hybrid DFT (HSE06) run on spinel CdIn2O4 finished: mean atomic volume = 13.9 Å^3/atom [experiment: volume 13.75 Å³/atom (diffraction)]
DFT (r2SCAN) run on Fe3Ni13 [P4/mmm] finished: mean atomic volume = 10.7 Å^3/atom